DFT results

| crystal | symmetry | system | theory | remark | result | expt. |
|---|---|---|---|---|---|---|
| strontium molybdate | Cmcm, No. 63 | - | DFT (PBEsol) | - | ΔEf -2.59 eV per atom | SrMoO4 (I41/a): formation enthalpy = -1544 kJ/mol, or -2.667 eV/atom |
| HgGa4P4Te | R3m, No. 160 | - | HISS | - | computed band gap 0.76 eV | - |
| LuSc3S4F4 | I4mm | +2.25% biaxial strain in the (110) plane | DFT (r2SCAN) | - | unit cell dimension a 5.071 Å; unit-cell parameter c 13.56 Å; D_calc 4.902 g/cm^3; mean nearest-neighbor separation 2.418 Å; min. Sc–1NN distance 2.261 Å; longest Sc–neighbour distance in the first coordination sphere 2.472 Å | - |
| intermetallic TaRuPtPd | Pmmm, No. 47 | - | DFT (PBEsol) | doubtful: differences from other cells or methods may come from unequal k-meshes, smearings or other settings | lowest zone-center optical phonon frequency (negative if imaginary) 104.0 cm⁻¹ | - |
| intermetallic Co3NiMn4 | Im-3m, No. 229 | - | MS0 | - | magnetic moment per atom 2.16 μB/atom | - |
| intermetallic W2RuPt | I4/mmm, No. 139 | - | DFT (r2SCAN) | - | electronic DOS in a window of about ±0.2 eV centered on the Fermi energy 0.421 states/eV per atom; average electron speed at the Fermi level 7.186 10⁵ m/s; direction-averaged Drude plasma frequency 6.500 eV; Drude plasma frequency for light polarized in the basal plane 6.785 eV; c-axis unscreened plasma energy 5.889 eV; orientationally averaged ρλ figure of merit 9.393 10⁻¹⁶ Ω m² | - |
| ilmenite-type calcium stannate | - | - | DFT (r2SCAN) | - | lowest zone-center optical phonon frequency (negative if imaginary) 157.7 cm⁻¹ | - |
| Mg3ZnO4 (magnesium zinc oxide) | Pmmm, No. 47 | -1% uniaxial strain along [010] | DD-RSH-CAM | - | computed band gap 6.71 eV | - |
| intermetallic ScIrRhGa | F-43m, No. 216 | on the lattice of ScIrCoGa | hybrid DFT (HSE06) | - | electronic DOS in a window of about ±0.2 eV centered on the Fermi energy 0.081 states/eV per atom | - |
| rocksaline MgMoN2 | - | +2% uniaxial strain along [0001] | DFT (r2SCAN) | - | mean strain normal to the load axis -0.217 % | - |
| zincblende aluminum antimonide | - | - | SCAN+rVV10 | - | V/N 29.2 A^3/atom | volume = 28.86 Å³/atom (diffraction) |
| In4SnO8 (indium tin oxide) | C2/m, No. 12 | -0.8% uniaxial strain along [001] | DFT (PBEsol) | doubtful: the cell may not be fully relaxed | energy relative to the unstrained structure 0.409 meV/atom; axial stress under uniaxial loading (tensile positive) -0.347 GPa | - |
| Ca3SeTe2 | P-3m1 | - | DFT (PBEsol) | - | Debye temperature ΘD from the average sound velocity 273.6 K | - |
| intermetallic TiPdPb | F-43m, No. 216 | - | DFT (LDA) | without LO-TO splitting | highest-frequency Γ mode without LO–TO splitting 211 cm⁻¹ | - |
| InAlBSb3 | Cm, No. 8 | - | PET-MAD-S 1.6 (machine-learned potential) | - | lowest zone-center optical phonon frequency (negative if imaginary) 58.42 cm⁻¹ | - |
| lithium hydrogen selenide | R3m, No. 160 | - | r2SCANh | - | computed minimum vertical band gap 3.952 eV | - |